1. BaSiN2 (space group Cmce): DFT-r2SCAN formation energy -1.37 eV/atom
2. antimony dioxide (space group P4_2/mnm): DFT-r2SCAN magnetic moment 0.00 μB/atom
3. CdScCrO4 (space group P-4m2): DFT-r2SCAN volume 12.2 Å³/atom
4. phosphorus nitride imide (space group P1): DFT-HSE06 computed band gap 5.64 eV
5. Bi3ScLu2 (space group P6_3/mcm): DFT-r2SCAN magnetic moment 0.00 μB/atom
6. PaCsSe3 (space group Cmcm): r2SCAN+rVV10 magnetic moment 0.00 μB/atom
7. rubidium iron tetrafluoride (space group P4/mbm): r2SCAN+U density 3.89 g/cm³, energy above competing phases 7 meV/atom
8. AgCuSe (space group Cmcm): r2SCAN+rVV10 computed least direct gap 0.17 eV
9. Pa2BaO6 (space group P6_3/mcm): DFT-r2SCAN formation energy -3.71 eV/atom
10. o-FeLuO3, pair: Fe Lu: PET-OMATPES, in a cluster expansion on structures that the potential relaxed and DFT didn't (remark: or higher) disordering temperature by a learned potential's cluster expansion 4000 K, temperature of full disorder by a learned potential's cluster expansion 4000 K
11. Be6B2O9 (space group P21): DFT-r2SCAN bulk modulus 219 GPa
12. α-quartz germanium(IV) oxide: r2SCAN+D4 volume 13.3 Å³/atom [measured: volume 13.54 Å³/atom (298 K, diffraction)]
13. IrCoTa (space group P6_3/mmc): the learned potential PET-OMATPES, at its own relaxed structure and not DFT's volume, as a learned potential alone relaxes it 13.84 Å³ per atom, formation energy, as a learned potential alone relaxes it -0.463 eV per atom, energy above rivals, as a learned potential alone relaxes it -22 meV per atom
14. Bi2InNaCs2 (space group Ibam): DFT-PBE volume 43.2 Å³/atom
15. MnGeTe2 (space group R-3m): DFT-r2SCAN volume 25.9 Å³/atom
16. InSr2O3Br (space group P4/nmm): r2SCAN+rVV10 magnetic moment 0.00 μB/atom
17. PtTm3 (space group Pnma): DFT-r2SCAN (remark: 4f moments left out; the magnetic order is undecided) largest atomic moment 0.04 μB, magnetisation 0.05 T, size of the spin polarisation at Fermi level 17 %, lead of parallel spins over the best other order 3 meV per magnetic atom
18. CuErAs2 (space group P4/nmm): DFT-r2SCAN volume 18.2 Å³/atom [measured: volume 18.30 Å³/atom (293 K, diffraction)]
19. NbV2Al (space group Fm-3m): DFT-PBEsol formation energy -0.14 eV/atom
20. GaNaH3 (space group P-3): DFT-r2SCAN volume 14.8 Å³/atom
21. AgAuHgP2 (space group Cmcm): r2SCAN+rVV10 bulk modulus 76 GPa
22. OsULiO6 (space group P-31c): DFT-r2SCAN density 8.52 g/cm³, energy above competing phases 28 meV/atom, cohesive energy 5.84 eV/atom
23. SrAlSiN3 (space group P21): DFT-PBEsol rise of pressure for each kelvin at fixed volume and 300 K by PBEsol 1.83 MPa/K
24. Tl2Au2SnS4 (space group Ibam): r2SCAN+rVV10 volume 25.1 Å³/atom